crystal; space group; case; experiment; method; remark; result
Chevrel-phase AgMo6Se8; -; -; -; r2SCAN+rVV10; -; "calculated density 7.14 g/cm³; energy above the convex hull of competing phases 52 meV per atom; crystal binding energy relative to isolated atoms 4.60 eV/atom; DOS(EF) 0.64 per eV per atom"
Tl2IBr; P4/mmm; -; -; r2SCAN+rVV10; -; cell volume per atom 33.6 Å³ per atom
Li4TiAl2; I4/mmm; -; -; isotropic Eliashberg theory in PBEsol; -; superconducting Tc within the isotropic approximation to Eliashberg theory 0.0 K
Mg5In; P-3m1; -; -; GGA-PBEsol; -; "phonon-limited electrical resistivity at 300 K in the lowest-resistivity direction 5.27 μΩ-cm; ratio of the resistivity along the least conductive direction to that along the most conductive 1.05; phonon-limited electrical resistivity at 77 K from the Ziman formula 0.92 μΩ-cm; temperature coefficient of the phonon-limited resistivity at 300 K 0.36 % per K; Drude transport lifetime τtr at T = 300 K 13.9 fs; plasma frequency (PBEsol) 8.05 eV"
CsNaLi3Cl5; Pm; -; -; HSE06; -; theoretical band gap 6.49 eV
SrHgS2; R-3m; -; -; r2SCAN with independent particles and HSE06's gap, where absorption reaches 1 per μm; by direct transitions alone, 0.64 eV above the indirect gap; E(α = 1 μm⁻¹) 3.81 eV
CdHSI; Pmn21; -; -; vdW-DF3-opt2; -; magnetic moment per atom 0.00 μB per atom
Cs2BeTiO4; F-43m; -; -; r²SCAN; -; "calculated density 4.92 g/cm³; crystal binding energy relative to isolated atoms 5.32 eV/atom"
3R-ZnIn2S4; -; -; -; r2SCAN+rVV10; -; "electron density-of-states effective mass 0.17 m_0; m*e along the lightest axis 0.17 m_0; largest principal value of the conduction-band effective mass tensor 0.20 m_0; energy of the next band above the CBM at the same k-point, relative to the CBM 1.54 eV; hole density-of-states effective mass 2.39 m_0; smallest principal effective mass of holes 0.54 m_0"
Ba2Sr2Sn3Si; Imm2; -; -; r2SCAN with the coupling to phonons; -; electronic heat capacity coefficient γel (r2SCAN functional) 6.18 mJ/(mol K²)
ZrCl4; Cmmm; -; -; derived from perturbation theory for the dielectric response (r2SCAN); -; "maximum principal refractive index n_max 1.94; largest principal Born effective charge of Zr 5.85 e"
Y3RhAu; R3; -; -; r²SCAN; -; cell volume per atom 24.6 Å³ per atom
Hf2Zr2CN3; R-3m; wavelength: 800, thickness: 10; -; PBEsol, from the optical spectrum; -; conduction-electron plasma energy 6.99 eV
rhombohedral Al4C3; R-3m; -; -; r²SCAN; -; "inverse absorption coefficient α⁻¹ at 30.4 nm from time-dependent density functional theory 62.3 nm; inverse absorption coefficient α⁻¹ at 58.4 nm from time-dependent density functional theory 25.2 nm; TD-DFT reflectivity R at λ = 30.4 nm 0.44 %; TD-DFT reflectivity R at λ = 58.4 nm 12.1 %; attenuation length at λ = 30.4 nm normalized to its value at λ = 58.4 nm 2.5"
GaAlAs2; P3m1; -; -; r2SCAN+rVV10; without LO-TO splitting; top zone-centre optical mode 389 cm-1
SnBiPo; P4/nmm; -; -; r²SCAN; -; E_form -0.03 eV/atom
KLiCd3O4; Cm; -; -; a calculation of effective masses (r2SCAN on HSE06's structure, without spin-orbit coupling); -; "smallest principal effective mass of holes 2.54 m_0; effective hole mass mh* along the direction of largest mass 3.97 m_0; energy separation between the highest and second-highest valence bands at the VBM k-point 0.02 eV; minimum interband spacing to the next-higher band over near-edge electron states 3.69 eV; minimum energy spacing between the highest and second-highest valence bands near the band edge 0.01 eV; abs(Ec↑ − Ec↓) 0.00 eV"
CsNa2Sb; Fm-3m; -; -; r2SCAN+rVV10; -; cell volume per atom 32.0 Å³ per atom
LiTiNbN3; Imm2; -; -; isotropic Eliashberg theory in r2SCAN; -; superconducting Tc within the isotropic approximation to Eliashberg theory 14.8 K
SrZnPt2O6; C2/m; temperature: 300; -; Boltzmann equation in PET-MAD, on a structure that the potential relaxed and DFT didn't; -; "coherence (tunnelling) conductivity normalised to total κL at 300 K (BTE, MLIP force constants) 2 %; four-phonon scattering fraction for heat-carrying phonons at 300 K (BTE, MLIP) 5 %; phonon mean free path at 50% cumulative lattice thermal conductivity at 300 K (BTE, machine-learning potential) 38.3 nm"
BaGaSiH; P3m1; -; -; r2SCAN with independent particles and r2SCAN's gap; -; "electronic contribution to the relative permittivity at the independent-particle level 13.93; difference in optical absorption threshold between polarizations 0.00 eV"
BaBeCl4; I-4; -; -; r2SCAN+rVV10; -; E_form -2.37 eV/atom
CuPt-type InGaP2; -; -; -; r2SCAN+rVV10; -; cell volume per atom 22.8 Å³ per atom
β-TeO3; -; -; optical gap 3.1 eV (at an unstated temperature, by diffuse reflectance); an optimally tuned hybrid with spin-orbit coupling; -; theoretical band gap 3.51 eV
Ti3Nb3HgIn; Pmm2; -; -; linear response in PBEsol; -; λ 0.54
YInO3; R-3; -; -; HSE06; -; magnetic moment per atom 0.00 μB per atom
Na3VO4; P-43m; temperature: 300; -; Boltzmann equation in r2SCAN; -; average κL (r2SCAN, 300 K) 6.8 W/m-K
KBaP; P6_3/mmc; -; -; r2SCAN+rVV10; -; ε(0) 20.7
tetragonal SiS2; -; -; -; HSE06; -; theoretical band gap 4.27 eV
LiHfS2; R-3m; -; -; r2SCAN+rVV10; -; magnetic moment per atom 0.00 μB per atom
ZrCuSiP; P4/nmm; -; -; GGA-PBEsol; -; electrical resistivity of a square nanowire 8 nm wide at 300 K 51.2 μΩ-cm
NbS; P-6m2; -; -; GGA-PBEsol; -; "ξ0 (clean limit) 176 nm; λ × mean-squared phonon energy 468 meV²; relative width of the superconducting gap distribution on the Fermi surface 76 %; clean-limit London penetration depth 39 nm; logarithmic average phonon frequency ω_log 24.4 meV"